Calculations on Sn incorporated on the Al sublattice (SnAl) in TiNbRu$_{4}$Al$_{2}$ (R$\bar{3}$m, No. 166) (1 in 8) with DFT-LDA (remark: doubtful) yield a density of states within about 0.4 eV of the Fermi level of 0.382 states/eV per atom.

With PBE+rVV10L, we obtain for ordered In$_{2}$Sc$_{0.5}$Al$_{0.5}$As$_{2}$N (P3m1, No. 156) a density of states within about 0.4 eV of the Fermi level of 0.107 states/eV per atom.

Calculations on the (110) surface of fcc copper (6.3 Å film) with DFT (PBE) (remark: doubtful) yield a density of states within about 0.2 eV of the Fermi level of 0.277 states/eV per atom.

With r²SCAN+D3(BJ), we obtain for Se-site P (P$_{Se}$) (site 3 of 4) in orthorhombic ReMo$_{2}$WSe$_{8}$ (Imm2, no. 44) (doped with 6.25% phosphorus) a lattice constant a of 3.305 Å, a lattice constant b of 25.54 Å, a lattice constant c of 5.673 Å, a mean distance from the doped site to its 3 nearest neighbours of 2.415 Å and a change in volume per atom of -2.241 %.

With DFT (PBE), we obtain for the (100) surface of FeNiTlS$_{2}$ (I$\bar{4}$m2, No. 119) (3.7 Å film) (remark: not the ground state) a work function of 4.63 eV.

Calculations on Al incorporated on the Zn sublattice (AlZn) (site 2 of 4) in MgZn$_{2}$O$_{3}$ (Cm, No. 8) (1 in 12) with DFT (PBE) yield a lattice constant a of 10.84 Å, a lattice constant b of 3.274 Å, a lattice constant c of 9.199 Å, a mean distance from the doped site to its 4 nearest neighbours of 1.813 Å and a change in volume per atom of -0.087 %.

With r²SCAN+D3(BJ), we obtain for a 2D slab of bismuthinite (bismuth(III) sulfide) (Pnma, No. 62) (1 layer) an electron affinity of 4.26 eV.

Calculations on ordered Na$_{3}$BSe$_{2.5}$S$_{0.5}$ (P1, No. 1) with r2SCAN meta-GGA (remark: doubtful) yield a hole mass (harmonic mean over directions) of 1.588 m_e.

Calculations on a 2D slab of ordered Al$_{0.25}$Ga$_{0.75}$Te$_{0.5}$Se$_{0.25}$S$_{0.25}$ with MACE-MPA-0 (machine-learned potential) yield an energy of mixing from Ga4Te2SeS and Al4Te2SeS as such sheets of -13.43 meV/atom.

Calculations on the (001) surface of MoFe2B4 (Immm) (6.3 Å film) with r2SCAN meta-GGA (remark: doubtful) yield a work function of 4.32 eV.

With DFT (PBE), we obtain for the (100) surface of Ni$_{2}$GaAs (Pmn2$_{1}$, No. 31) (6.9 Å film) a surface energy of 1.20 J/m².

Calculations on the (110) surface of Ti$_{2}$CuAl (Pmmm, No. 47) (6.9 Å film) with DFT (PBEsol) yield a surface energy of 1.92 J/m².

With PBE+D3(BJ), we obtain for a neutral Li vacancy (VLi) in B1 lithium fluoride (32-atom cell) a net spin moment of the cell of 1 μB and a largest spin moment on one atom of 0.096 μB.

With r2SCAN meta-GGA, we obtain for In incorporated on the Sn sublattice (InSn) (site 2 of 2) in SnGe$_{2}$ (P3m1, No. 156) (1 in 8) a density of states within about 0.4 eV of the Fermi level of 0.119 states/eV per atom.

Calculations on rubidium hexaiodostannate (Rb$_{2}$SnI$_{6}$) (Fm$\bar{3}$m, No. 225) with PBEsol0 yield a theoretical band gap of 1.26 eV.

With DFT-LDA, we obtain for a neutral P antisite on the As site (PAs) (site 2 of 2) in ordered InP$_{0.4}$As$_{0.4}$Sb$_{0.2}$ (Cm, No. 8) (30-atom cell) a mean outward shift of the defect site's first shell of neighbours of -0.062 Å and a largest shift of a host atom of 0.064 Å.

With RPBE+D3, we obtain for a 2D slab of ordered InSe$_{0.5}$S$_{0.5}$ (R3m, No. 160) (3 layers) (remark: doubtful) an electron affinity of 4.77 eV.

With HSEsol, we obtain for the (100) surface of Pb$_{4}$SnS$_{4}$Se (I4mm, No. 107) (8.5 Å film) an electron affinity of 3.35 eV.

Calculations on the (010) surface of ordered CdSe$_{0.4}$Te$_{0.6}$ (Cm, No. 8) (4.6 Å film) with DFT-LDA yield an ionization potential of 5.76 eV.

With DFT (PBEsol), we obtain for the (100) surface of dicobalt carbide (Co$_{2}$C) (Pnnm, No. 58) (8.6 Å film) a surface energy of 2.73 J/m².

With DFT (PBE), we obtain for Ga incorporated on the Si sublattice (GaSi) (next to 4 Si) in ordered Si$_{0.5}$Ge$_{0.5}$ (R3m, No. 160) (1 in 16) a substitution energy of 0.44 eV.

Calculations on the (110) surface of niobium phosphide (NbP) (I4$_{1}$md, No. 109) (7.0 Å film) with DFT (PBE) (remark: doubtful: it includes the strain energy of another functional's geometry) yield a surface energy of 2.14 J/m².

With DFT (PBE), we obtain for the (101) surface of L10 AuAg (P4/mmm, No. 123) (14.4 Å film) a surface energy of 0.74 J/m².

With GLLB-SC, we obtain for a 2D slab of CdI2-type hafnium disulfide (2 layers) a theoretical smallest direct gap of 3.105 eV.

Calculations on a sheet of Al5InTe3Se3 with PBE+D3(BJ) (remark: doubtful) yield an ionization potential of 5.05 eV.

Calculations on ordered Ge$_{0.5}$Si$_{0.5}$O$_{2}$ (Pmmm, No. 47) with MS2 (remark: doubtful: it includes the strain energy of another functional's geometry) yield an energy of formation of -2.13 eV per atom.

When Co (Im-3m) is measured, the ordered moment is 1.7 μB (film, for Co). With DFT (PBE), we obtain for bcc cobalt a density of states within about 0.4 eV of the Fermi level of 1.440 states/eV per atom, a spin polarisation near the Fermi level of -79.32 % and a largest spin moment on one atom of 1.762 μB.

Calculations on Ag incorporated on the Au sublattice (AgAu) in ScAuSi (P$\bar{6}$m2, No. 187) (1 in 8) with DFT (PBEsol) yield a substitution energy of 0.92 eV.

With WC, we obtain for the (100) surface of WP (I41md) (8.0 Å film) a work function of 4.92 eV.

With DFT (PBEsol), we obtain for a 2D slab of Hf$_{2}$PSeSCl a mean distance to the nearest neighbour of 2.541 Å, a height between the outermost atoms of 3.150 Å, a lattice constant a of 7.283 Å, a lattice constant b of 7.314 Å, a mean distance from S to its 3 nearest neighbours of 2.521 Å and a mean distance from Se to its 3 nearest neighbours of 2.654 Å.

Calculations on the (11$\bar{2}$0) surface of GaBP$_{2}$ (P3m1, No. 156) (5.2 Å film) with optB88-vdW yield an electron affinity of 5.22 eV.

Calculations on B1 indium phosphide with DFT-LDA yield a density of states within about 0.2 eV of the Fermi level of 0.561 states/eV per atom and a mean Fermi velocity of 7.489 10⁵ m/s.